Simulation summary

At the r2SCAN meta-GGA level, wurtzite InSb ((0001) biaxial strain, ε = +1%) shows a lowest optical phonon at the zone centre (negative if imaginary) of 32.39 cm⁻¹. At the MACE-MPA-0 (machine-learned potential) level, Pt4S7Te (space group R3m) shows a lowest optical phonon at the zone centre (negative if imaginary) of 83.96 cm⁻¹. According to HSE06@PBE, a sheet of AgP2BiSe6 (-1.5% biaxial strain in its plane) has a calculated band gap of 2.42 eV. At the revTPSS level, tetragonal Ti₂ZrHfO₈ (space group I-4, no. 82) shows a calculated smallest direct gap of 3.303 eV. According to EAM (force field), B2 FeCo (uniaxially strained by +2% along [111]) has an energy relative to the unstrained cell of 4.088 meV/atom and a uniaxial stress, positive in tension of 5.549 GPa. At the MACE-MPA-0 (machine-learned potential) level, ScSi2NbO8 (space group I-4m2) shows an elastic constant C44 of 78.51 GPa, a Poisson's ratio (Hill average) of 0.310, a longitudinal speed of sound in a polycrystal of 8.744 km/s, a transverse speed of sound in a polycrystal of 4.587 km/s and an elastic Debye temperature of 690.2 K. At the DFT (PBE) level, cubic InNiAuMn (space group P-43m, no. 215) shows a net moment of 0.99 μB/atom. At the MACE-MPA-0 (machine-learned potential) level, rock-salt HfN shows a volume of 11.6 Å³/atom. Experiment gives HfN (Fm-3m) a volume of 11.53 Å³/atom (diffraction). According to DFT (PBE), monoclinic VAlZn₄O₈ (space group P2/m, no. 10) (uniaxially strained by +2.4% along [001]) has a longest distance from Al to its first shell of neighbours of 1.955 Å and a mean transverse strain of -0.509 %. At the DFT (PBEsol) level, rhombohedral Ga₃In₂SbAs₄ (space group R3m, no. 160) shows an energy of formation of -0.17 eV/atom. At the MACE-MPA-0 (machine-learned potential) level, orthorhombic Ti₂SnCa₃O₉ (space group Cmmm, no. 65) shows an energy of formation of -2.89 eV/atom. According to r2SCANh, orthorhombic InScY₂N₄ (space group Pmmm, no. 47) (+6.75% shear deformation between [100] and [010]) has a calculated smallest direct gap of 1.507 eV. According to DFT (PBEsol), orthorhombic HfAl₂CaO₆ (space group Imm2, no. 44) (uniaxially strained by +1.2% along [100]) has a volume of 10.0 Å³/atom. At the WC level, L10 FeNi ((001) biaxial strain, ε = -0.5%) shows a density of states within about 0.2 eV of the Fermi level of 0.645 states/eV per atom, a mean Fermi velocity of 4.463 10⁵ m/s, a spin polarisation near the Fermi level of -37.71 % and a largest spin moment on one atom of 2.602 μB. As measured, unstrained Fe0.5Ni0.5 (alloy, Fm-3m) has an ordered moment of 2.6 μB (for Fe, neutron diffraction and magnetometry). According to SevenNet-0 (machine-learned potential), tetragonal PbTiO3 (space group P4mm) (remark: doubtful: it relaxed to a cell whose proportions differ from the given one's by over 8%) has an energy of formation of -2.36 eV/atom. Measurements on it find a formation enthalpy of -1194 kJ/mol (298 K, Kubaschewski's thermochemical tables). At the DFT (PBEsol) level, tetragonal ScGeSbTe₄ (space group I-4m2, no. 119) shows a volume of 29.4 Å³/atom.